Calculated properties

With WC, we obtain for GePbPt2 in Pmn2_1, No. 31 a near-Fermi-level density of states (DOS, window half-width ≈ 0.2 eV) of 0.385 states/eV per atom.
With PET-OMat-S (machine-learned potential), we obtain for BiBr3Mg2Pb in P4/mmm, No. 123 a cell volume per atom of 31.9 Å3/atom.
With PBE+U, we obtain for Li8NiO5F in P63 a total magnetic moment per atom of 0.00 μB/atom.
With MACE-MPA-0 (machine-learned potential), we obtain for InGaAlP3 in Imm2 (+3% biaxial strain in the (001) plane) a cell volume per atom of 23.2 Å3/atom.
Experiment gives AgZn (Pm-3m) a volume of 15.72 Å³/atom (diffraction). Calculations on β′-AgZn with PET-OMat-S (machine-learned potential) yield a cell volume per atom of 16.1 Å3/atom.
With DFT-r2SCAN, we obtain for CGeSSn in R3m, No. 160 (pressurized to 4 GPa) a calculated VBM–CBM gap of 0.00 eV.
Calculations on CdMgTe2 in P3m1, No. 156 with vdW-DF-C09 (remark: without LO-TO splitting) yield a top zone-centre optical mode of 255 cm-1.
With PBE+U, we obtain for Na3BiMn2O6 in Fddd a cell volume per atom of 12.6 Å3/atom.
With PBE+D3, we obtain for BiClCuSb in P3m1, No. 156 a calculated VBM–CBM gap of 0.46 eV.
Calculations on Cu2AlN2I in I-4m2 with DFT-r2SCAN (remark: doubtful: it includes the strain energy of another functional's geometry) yield a formation enthalpy of -0.03 eV/atom.
Calculations on Al2BaO6Ti in P2_1/m, No. 11 with DFT-PBEsol yield a hole effective mass (harmonic mean over directions) of 1.438 m0.
Calculations on C2SiW in P3m1, No. 156 (-0.5% [11-20] uniaxial strain) with DFT-r2SCAN yield a near-Fermi-level density of states (DOS, window half-width ≈ 0.4 eV) of 0.311 states/eV per atom.
Calculations on Fe4P in Pm-3m, No. 221 with DFT-PBEsol yield a total magnetic moment per atom of 1.85 μB/atom.
Calculations on NiAs-type NbS (biaxially strained by +3% in the (0001) plane) with CHGNet 0.3.0 (machine-learned potential) (remark: without LO-TO splitting) yield a top zone-centre optical mode of 225 cm-1.
Calculations on MgNiPCl in I-4m2 with DFT-PBE yield a formation enthalpy of -0.46 eV/atom.
With DFT-PBE, we obtain for AgAlCl6K2 in Fm-3m, No. 225 (biaxially strained by +1.6% in the (001) plane) a hole effective mass (harmonic mean over directions) of 1.036 m0, a strain energy Es of 1.587 meV atom⁻¹ and an average in-plane stress (σxx + σyy)/2 (tensile > 0) of 0.569 GPa.